Calculated properties

orthorhombic germanium monosulfide [Pnma] (under biaxial strain of +1% in the (100) plane) was studied in PBE0, where its calculated minimum direct band gap equals 2.776 eV. As measured, unstrained GeS (Pnma) has a smallest direct gap of 1.6 eV (single crystal, room-temperature absorption).

monoclinic AlGaPSb [Cm] was studied in HSE06@PBE, where its calculated minimum direct band gap equals 1.077 eV.

Within vdW-DF, hexagonal boron arsenide [P6<sub>3</sub>/mmc] (+4.5% uniaxial strain parallel to [11-20]) is found to have a calculated minimum direct band gap of 0.382 eV. Experiment gives unstrained BAs (zinc blende, F-43m) a smallest direct gap of 4.12 eV (300 K, spectroscopic ellipsometry).

monoclinic Ga<sub>5</sub>AlP<sub>6</sub> [Cm] (+2% equibiaxial strain in (100), other strain components zero) was studied in GLLB-SC, where its calculated minimum direct band gap equals 2.335 eV.

monoclinic AlGa<sub>3</sub>O<sub>6</sub> [Cm] (under biaxial strain of -0.5% in the (100) plane) was studied in PBE, where its calculated minimum direct band gap equals 2.494 eV. In the lab, Al0.5Ga1.5O3 (alloy, monoclinic beta, C2/m) shows a band gap of 5.15 eV (film, XPS energy loss onset).

trigonal Pb<sub>3</sub>TlCs<sub>2</sub>I<sub>9</sub> [P-3m1] was studied in HSE06, where its calculated minimum direct band gap equals 2.003 eV.

orthorhombic lead metastannate [Amm2] (-3% uniaxial strain parallel to [001]) was studied in GW (G₀W₀@PBEsol), where its calculated minimum direct band gap equals 3.265 eV. Experimentally, unstrained PbSnO3 (Fd-3m) has a band gap of 2.8 eV (powder, UV-vis diffuse reflectance).

Within HSE06@PBE, rhombohedral SbI3 [R-3] is found to have a calculated minimum direct band gap of 2.641 eV. Measurements on SbI3 (R-3) find a band gap of 2.2 eV.

zinc-blende cadmium telluride was studied in revPBE+D3(BJ), where its calculated minimum direct band gap equals 0.781 eV. Measurements on CdTe (F-43m) find a band gap of 1.45 eV (cubic).

beta-gallium(II) sulfide was studied in HSE06, where its calculated minimum direct band gap equals 2.635 eV. As measured, it has a smallest direct gap of 3.1 eV (hexagonal layered).

Within HSE06, monoclinic GaIn<sub>5</sub>N<sub>6</sub> [Cm] is found to have a calculated minimum direct band gap of 0.643 eV.

Within TASK, trigonal Al<sub>3</sub>P<sub>2</sub>As [P3m1] (+2.25% [11-20]/[1-100] shear strain) is found to have a calculated minimum direct band gap of 3.410 eV.

Within HSE06, tetragonal thallium monosulfide [I4/mcm] (cell parameters taken from TlSe) is found to have a calculated minimum direct band gap of 1.572 eV. In experiments on TlS (TlS II, α-NaFeO2 type, R-3m), the optical gap is 1.0 eV (298 K, high-pressure phase retained at ambient pressure, uncertainty 0.1 eV, optical absorption).

Within HSE06, tetragonal HgK<sub>2</sub>O<sub>2</sub> [I4/mmm] is found to have a calculated minimum direct band gap of 3.542 eV.

monoclinic Y<sub>2</sub>La<sub>4</sub>O<sub>9</sub> [C2/m] was studied in LDA, where its calculated minimum direct band gap equals 3.892 eV.

Within PBE0@PBE, rhombohedral SnSiC<sub>2</sub> [R3m] (cell parameters taken from PbSiC<sub>2</sub>) is found to have a calculated minimum direct band gap of 3.376 eV.

monoclinic Ga<sub>2</sub>SrAs<sub>2</sub> [P2<sub>1</sub>/c] was studied in PBE0@PBE, where its calculated minimum direct band gap equals 2.539 eV.

Within PBEsol, trigonal B<sub>3</sub>NP<sub>2</sub> [P3m1] (+0.75% uniaxial strain parallel to [11-20]) is found to have a calculated minimum direct band gap of 0.513 eV.

Within HSE06@PBE, Tl12NFBr8 [P4/m] (+4.5% shear strain between [001] and [100]) is found to have a calculated minimum direct band gap of 1.701 eV.

Within PBE+D3(BJ), a 2D sheet of Ge<sub>2</sub>SiP<sub>3</sub> (under an in-plane biaxial strain of +4.5%) is found to have a calculated minimum direct band gap of 1.304 eV.

LiBiO3 [R-3c] (at 2.5 GPa) was studied in PBE0@PBE, where its calculated minimum direct band gap equals 2.639 eV. As measured, LiBiO3 (Pccn) at ambient pressure has an optical gap of 1.7 eV (diffuse reflectance).

tetragonal MoMgPb<sub>2</sub>O<sub>6</sub> [I4/m] (under biaxial strain of -2% in the (001) plane) was studied in PBE, where its calculated minimum direct band gap equals 2.017 eV.

Within GW (G₀W₀@PBE), SnGeSe2 [Pmn21] is found to have a calculated minimum direct band gap of 1.093 eV.

Within PBE, monoclinic AlGa<sub>4</sub>ScN<sub>6</sub> [Cm] is found to have a calculated minimum direct band gap of 2.569 eV.

rhombohedral MoY<sub>6</sub>O<sub>12</sub> [R-3] was studied in PBE, where its calculated minimum direct band gap equals 2.398 eV.

trigonal SnHf<sub>2</sub>Pb<sub>3</sub>O<sub>9</sub> [P3m1] was studied in HSE06@PBE, where its calculated minimum direct band gap equals 4.160 eV.

Within r2SCAN, BaCdBiF [P4/nmm] is found to have a calculated minimum direct band gap of 0.486 eV.

Within PBE0, trigonal GeSi<sub>3</sub> [P-3m1] is found to have a calculated minimum direct band gap of 2.009 eV.

MgSn5O6 [P4mm] was studied in HSE06@PBE, where its calculated minimum direct band gap equals 2.112 eV.

Within HSE06@PBE, monoclinic NbTaK<sub>2</sub>O<sub>6</sub> [Pm] (under biaxial strain of -1.5% in the (001) plane) is found to have a calculated minimum direct band gap of 4.513 eV.

Zn2Ge2AsP3 [C2] (at 1.5 GPa) was studied in PBEsol, where its calculated minimum direct band gap equals 1.146 eV.

wurtzite aluminum antimonide (under biaxial strain of +0.5% in the (11-20) plane) was studied in HSE06, where its calculated minimum direct band gap equals 1.474 eV. In experiments on unstrained AlSb (F-43m), the smallest direct gap is 2.22 eV.